D019 V3Sn [P63/mmc] was studied in DFT-PBEsol, where its formation energy equals -0.05 eV/atom. When V3Sn (cubic, Pm-3n) is measured, the formation enthalpy is -66.9 kJ/mol (298 K).

ordered AlP0.4As0.6 [Cm] was studied in DFT (LDA) (remark: doubtful), where its electron effective mass equals 0.31 m_e.

Within DFT (LDA), ordered W0.25Mo0.75Te2 [Pmm2] (remark: doubtful: it includes the strain energy of another functional's geometry) is found to have a formation energy of -0.24 eV/atom.

Within PET-OMat-S (machine-learned potential), IrTbSi2 [Immm] is found to have a formation energy of -0.95 eV/atom.

Within DFT-PBEsol, ordered Ge0.5Si0.5O2 [Cmmm] is found to have a bulk modulus of 262 GPa.

Within DFT-PBE, GaPbPd5 [R3m] is found to have a calculated band gap of 0.00 eV.

3R-copper indium oxide (-3% [0001] uniaxial strain) was studied in DFT-r2SCAN, where its lowest optical phonon at the zone centre (negative if imaginary) equals 119.5 cm⁻¹.

Within DFT-PBEsol, Ti2ZrGeO8 [P2] (+1.5% [010] uniaxial strain) is found to have an electron effective mass of 1.04 m_e.

Al3PAs2 [Imm2] was studied in PET-OMat-S (machine-learned potential) (remark: without LO-TO splitting), where its highest zone-center phonon equals 409 cm-1.

ordered Cd0.5Zn0.5Se [P3m1] (applied [1-100]–[0001] shear of +1.5%) was studied in HSE06@PBE, where its calculated band gap equals 1.61 eV. In the lab, unstrained Cd0.5Zn0.5Se (alloy, F-43m) shows a band gap of 2.1 eV (experimental value quoted from Adachi's 2009 compilation).

Within revPBE, InLi2Sb [P4/mmm] ((001)-plane biaxial strain: +2.4%) is found to have a density of states within about 0.2 eV of the Fermi level of 0.306 states/eV per atom.

Ti6WTaC8 [P2/m] (-1.5% [010] uniaxial strain) was studied in DFT-PBEsol, where its longest distance from C to its first shell of neighbours equals 2.189 Å and its mean transverse strain equals 0.330 %.

Within DFT-r2SCAN, Pt3PdSiGe3 [Pm] ((010)-plane biaxial strain: -1.6%) is found to have a density of states within about 0.2 eV of the Fermi level of 0.220 states/eV per atom.

Within DFT-PBEsol, In4O4SSe [Pmmm] is found to have a longest distance from In to its first shell of neighbours of 2.230 Å.

Within SCAN, ordered BaZr0.5Ti0.5O3 [P4/mmm] (-1% [110] uniaxial strain) is found to have a calculated smallest direct gap of 2.448 eV.

Within MACE-MPA-0+D3(BJ) (machine-learned potential), Y2GeSiO7 [Cm] (on the lattice of La2GeSiO7) is found to have a bulk modulus of 85 GPa.